Q: What does PBEsol give for NiGe (space group P213)?
A: The cell volume per atom is 12.6 Å³ per atom.
Experimentally, NiGe (Pnma) has a volume of 13.40 Å³/atom (diffraction).

Q: What does HISS+SOC give for WIrGe (space group F-43m)?
A: The theoretical band gap Eg is 0.00 eV.

Task: estimate the r2SCAN result for Sr₃Ca₃GeO₈ (space group #12) (ε_biax = +3% in the (001) plane) (remark: without LO-TO splitting).
Answer: maximum zone-center phonon frequency (no LO-TO splitting) 528 cm⁻¹

Task: estimate the r²SCAN+SOC result for Ta₃Cu₂ (space group #139) (under 4 GPa pressure).
Answer: near-Fermi-level density of states (DOS, window half-width ≈ 0.2 eV) 0.537 states/eV per atom